Calculations on rhombohedral RhBiF6 (R-3, no. 148) with GGA-PBEsol yield a formation energy per atom of -1.97 eV/atom.
Calculations on orthorhombic SnGe2SiO8 (Cmmm, no. 65) (-1.6% [010] uniaxial strain) with r²SCAN yield an effective mass of electrons of 0.28 m_0.
With MS1, we obtain for rhombohedral tristrontium dibismuthide (R-3c, no. 167) (remark: doubtful: it includes the strain energy of another functional's geometry) a formation energy per atom of -0.86 eV/atom.
Calculations on trigonal BAl2Sb2As (P3m1, no. 156) with HSE yield a formation energy per atom of 0.18 eV/atom.
With r²SCAN, we obtain for monoclinic In4Ag3 (C2/m, no. 12) a formation energy per atom of -0.01 eV/atom.
Calculations on rhombohedral LaYSbBi (R3m, no. 160) with PET-OMAD-S (machine-learned potential) yield a V/N of 32.2 Å^3/atom.
Calculations on triclinic C18H12P4 (P-1, no. 2) with LDA (remark: doubtful: it includes the strain energy of another functional's geometry) yield a formation energy per atom of 0.24 eV/atom.
With SevenNet-0 (machine-learned potential), we obtain for orthorhombic Ga2Hf (Cmcm, no. 63) a formation energy per atom of -0.41 eV/atom.
Calculations on tetragonal CdRbCl2Br (P4/mmm, no. 123) (+1% [001] uniaxial strain) with HSE yield a length of lattice vector a of 5.232 Å, a unit-cell edge length c of 5.601 Å, a density ρ of 3.776 g/cc, an avg. NN distance rNN of 2.870 Å, a minimum first-shell distance around Cd of 2.616 Å and a longest center-to-vertex distance in the Cd coordination polyhedron of 2.801 Å.
Calculations on orthorhombic Ag4Cl2IBr (Aem2, no. 39) with GGA-PBEsol yield a V/N of 28.1 Å^3/atom.
With r²SCAN, we obtain for tetragonal Cd4PdPt (P4/mmm, no. 123) a density ρ of 9.581 g/cc, an avg. NN distance rNN of 2.764 Å, a length of lattice vector a of 4.507 Å, a unit-cell edge length c of 6.409 Å and an average distance from the Cd site to its 4 nearest neighbors of 2.765 Å.
With LDA, we obtain for tetragonal STO (under biaxial strain of -3% in the (001) plane, other dimensions fixed) a calculated min. direct gap of 2.193 eV. Measurements on unstrained SrTiO3 (perovskite, I4/mcm) find a band gap of 3.26 eV (single crystal, 3 K, optical absorption).
Calculations on KBaHgSb (P-43m) with r²SCAN yield a threshold energy for strong absorption (10 per micrometer) of 1.356 eV, an optical reflectivity at a wavelength of 589 nm of 51.84 %, a refractive index at a wavelength of 589 nm of 3.896, a refractive index at a wavelength of 193 nm of 1.224 and a k at 193 nm of 1.749.
With evGW@r2SCAN, we obtain for rhombohedral GaB4N3P2 (R3m, no. 160) a calculated min. direct gap of 2.234 eV and a median optical excitation energy of 9.109 eV.
With LDA, we obtain for cubic lutetium bismuthide (Pm-3m, no. 221) a calculated energy gap of 0.00 eV. Experiment gives LuBi (Fm-3m) a band gap of 0 eV (metallic, no gap).
With HSE06+BSE, we obtain for gamma-C2S (Pnma, no. 62) a BSE refractive index at 589 nm of 1.713. When it is measured, the refractive index is 1.64 (γ, at 589 nm, least principal value).
Calculations on tetragonal AlOs8 (I4/mmm, no. 139) with PET-OMat-S (machine-learned potential) yield a lowest Γ-point phonon frequency excluding acoustic modes (imaginary reported as negative) of -144.5 cm⁻¹.
Calculations on rhombohedral Ga2InB2As5 (R3m, no. 160) with MACE-MPA-0 (machine-learned potential) yield a formation energy per atom of 0.08 eV/atom.
With HSE, we obtain for trigonal PtLaSbO6 (P312, no. 149) (-0.8% (10-10) biaxial strain) a V/N of 13.7 Å^3/atom.
With rev-vdW-DF2, we obtain for trigonal VTi3S3Se5 (P3m1, no. 156) (+1.5% [1-100] uniaxial strain) a magnetic moment per atom of 0.06 Bohr magnetons per atom.
Calculations on Cr2Pd3Ir3 (Fmmm) with GGA-PBEsol yield a N(E) within ~0.2 eV of EF of 1.086 states/eV per atom, a spin polarisation in the vicinity of the Fermi level of 43.22 %, a Hill shear modulus of 147.4 GPa, a VRH-averaged elastic modulus E of 374.0 GPa, a largest local magnetic moment (spin contribution) of 2.144 μB and a νH of 0.269.
Calculations on Ba2SrAl2SnSe9 (P-3m1) with HSE (remark: doubtful: it includes the strain energy of another functional's geometry) yield a formation energy per atom of -1.03 eV/atom.
Calculations on trigonal thallium(I) nitrite (P3_121, no. 152) (under biaxial strain of +2.4% in the (0001) plane, other dimensions fixed) with r²SCAN yield an E(ε) − E(0) of 2.007 meV per atom and an average in-plane stress (tensile positive) of 1.234 GPa.
With GGA-PBEsol, we obtain for MnCu4Sn (R3m) a length of lattice vector a of 4.845 Å, a unit-cell edge length c of 11.93 Å, a density ρ of 8.786 g/cc and an avg. NN distance rNN of 2.556 Å.
Calculations on tetragonal SrZrO3 (I4/mcm) (at 6 GPa) with r²SCAN (remark: doubtful) yield a hole conductivity effective mass (directional harmonic mean) of 2.658 m_0.
Calculations on tetragonal Zn6NbHf (P4/mmm, no. 123) with LDA (remark: doubtful: it includes the strain energy of another functional's geometry) yield a formation energy per atom of -0.19 eV/atom.
With TASK, we obtain for scheelite-type barium tungstate (+1% (100) biaxial strain) a calculated energy gap of 5.91 eV.
With r²SCAN, we obtain for monoclinic WPSe5 (C2/c, no. 15) a V/N of 25.3 Å^3/atom.
Calculations on Sr2CaSnO (P4/mmm) (on the lattice of Sr2PbSnO) with r²SCAN yield an avg. NN distance rNN of 2.757 Å and an average distance from the Ca site to its 2 nearest neighbors of 2.567 Å.
With HSE, we obtain for tetragonal Pt2SrP2 (I4/mmm, no. 139) a V/N of 17.6 Å^3/atom.
With optB88-vdW, we obtain for trigonal Ta2Ti2SSe7 (P3m1, no. 156) (at the lattice parameters of Hf2Ta2SSe7) a N(E) within ~0.4 eV of EF of 0.506 states/eV per atom.
With SevenNet-0 (machine-learned potential), we obtain for trigonal Zn5PbTe6 (P3m1, no. 156) a bulk modulus B0 of 38 GPa.